First-principles data

Measurements on CuO (C2/c) at ambient pressure find a volume of 10.13 Å³/atom (diffraction). MACE-MPA-0 (machine-learned potential) gives CuO [P63mc] (at 2.5 GPa) a mean atomic volume of 11.3 Å³/atom.
GGA-PBEsol gives Rb2AgMnF6 [Fm-3m] a mean atomic volume of 15.8 Å³/atom.
GGA-PBEsol predicts that rhombohedral Ga5ScN6 [R3, rhombohedral] has a mean atomic volume of 11.8 Å³/atom.
PBE+D3(BJ) gives orthorhombic magnesium silicon nitride [Pna21, orthorhombic] (biaxially strained by -1.2% in the (010) plane) a mean atomic volume of 10.4 Å³/atom.